{"compound": "CaGd2Al4SiO12", "space_group": "#142", "method": "PBEsol ΔSCF, scaled to measurement", "energy of Ce³⁺'s lowest 4f-5d absorption [eV]": 2.69, "energy of Ce³⁺'s 5d-4f emission [eV]": 2.42}
{"compound": "ZrOSe", "space_group": "#129", "method": "r²SCAN+rVV10", "shear modulus [GPa]": 46, "Young's modulus [GPa]": 111}
{"compound": "(100)-oriented Ga4GeBiAs2 surface", "space_group": "#25", "method": "DFT-r2SCAN", "surface energy [J/m2]": 0.62}
{"compound": "(11-1)-oriented ZnTeO4 surface", "space_group": "#14", "method": "DFT-r2SCAN", "surface energy [J/m2]": 0.94}
{"compound": "Ni2CuAl", "space_group": "#123", "method": "DFT-r2SCAN", "density [g/cm³]": 7.68, "energy above competing phases [meV/atom]": 6, "cohesive energy [eV/atom]": 4.58, "states at Fermi level [per eV per atom]": 0.28}
{"compound": "Sr3Ca3RhPd2", "space_group": "#189", "method": "DFT-r2SCAN", "magnetic moment [μB/atom]": 0.00}
{"compound": "LaOBr", "space_group": "#129", "method": "r²SCAN+rVV10", "shear modulus [GPa]": 34.8, "Young's modulus [GPa]": 87.4}
{"compound": "NaPtGa2", "space_group": "#63", "method": "r²SCAN+rVV10", "density [g/cm³]": 8.39, "energy above competing phases [meV/atom]": 14, "cohesive energy [eV/atom]": 3.82, "states at Fermi level [per eV per atom]": 0.45}
{"compound": "BeZnGa2As2Te2", "space_group": "#17", "method": "DFT-r2SCAN", "volume [Å³/atom]": 24.2}
{"compound": "RhCu2Be3", "space_group": "P-3m1", "method": "DFT-r2SCAN", "volume [Å³/atom]": 9.9}
{"compound": "KAlSi3O8", "space_group": "P-1", "method": "DFT-PBEsol", "formation energy [eV/atom]": -2.86, "measured": "formation enthalpy = -3974.6 kJ/mol (microcline, 298.15 K)"}
{"compound": "thortveitite-type In2Ge2O7", "space_group": "C2/m", "system": "(110) surface", "method": "r²SCAN+rVV10", "ionization potential [eV]": 7.77}
{"compound": "Mg2ZnO3", "space_group": "P-3m1", "method": "DFT-r2SCAN", "shear modulus [GPa]": 104, "Young's modulus [GPa]": 261}
{"compound": "Ti3Tl2B4", "space_group": "#164", "method": "DFT-r2SCAN", "density [g/cm³]": 8.49, "energy above competing phases [meV/atom]": 126, "cohesive energy [eV/atom]": 5.42, "states at Fermi level [per eV per atom]": 0.59}
{"compound": "BeZnGaAlSbAsTe2", "space_group": "#160", "method": "r²SCAN+rVV10", "volume [Å³/atom]": 25.4}
{"compound": "Nb4GaC3", "space_group": "#194", "method": "DFT-r2SCAN", "shear modulus [GPa]": 150, "Young's modulus [GPa]": 370}